With SevenNet-0 (machine-learned potential), we obtain for LiLaS2 in P-3m1, trigonal a cell volume per atom of 24.0 Å^3/atom.
Calculations on CaMgIn in P4/nmm, tetragonal (at 2 GPa) with PET-OMat-S (machine-learned potential) yield a cell volume per atom of 26.8 Å^3/atom.
Experimentally, GaSe (P63mc) has a volume of 24.41 Å³/atom (diffraction). With r2SCAN+D3(BJ), we obtain for delta-GaSe a cell volume per atom of 24.6 Å^3/atom.
With optB86b-vdW, we obtain for AgCuIn in I4mm a cell volume per atom of 17.0 Å^3/atom.
When MnS2 (Pa-3) is measured, the volume is 18.76 Å³/atom (diffraction). With LDA, we obtain for MnS2 in R-3m (remark: doubtful) a cell volume per atom of 15.7 Å^3/atom.
Calculations on TiIrGe in P-6m2 (+0.75% uniaxial strain along [0001]) with PET-OMat-S (machine-learned potential) yield a cell volume per atom of 15.4 Å^3/atom.
With PBEsol, we obtain for Sb2CrO2S3 in I4/mmm, tetragonal a cell volume per atom of 15.6 Å^3/atom.
Calculations on ZrSnTaSe4Te2 in Cm, monoclinic with BEEF-vdW yield a cell volume per atom of 29.8 Å^3/atom.
Calculations on Gd2B in R-3m, rhombohedral with SOGGA yield a cell volume per atom of 24.4 Å^3/atom.
In the lab, MnPt3 (Pm-3m) shows a volume of 14.83 Å³/atom (diffraction). Calculations on L12 MnPt3 in Pm-3m, cubic with MACE-MPA-0 (machine-learned potential) yield a cell volume per atom of 15.2 Å^3/atom.
When Ba2OTe (P4/nmm) is measured, the volume is 31.49 Å³/atom (200 K, diffraction). Calculations on Ba2OTe in P4/nmm, tetragonal with LDA yield a cell volume per atom of 30.3 Å^3/atom.
With N12, we obtain for In3Al2Ga2SbAs6 in Cm, monoclinic a cell volume per atom of 25.5 Å^3/atom.